Calculated properties

r2SCAN predicts that GaPSr4 (space group Cmmm, #65) has a volume of 42.2 Å³ per atom. r2SCAN+rVV10 predicts that B2Br2C10Mn2O11 (space group C2/c, #15) has a volume of 15.7 Å³ per atom. As measured, it has a volume of 16.70 Å³/atom (173 K, diffraction).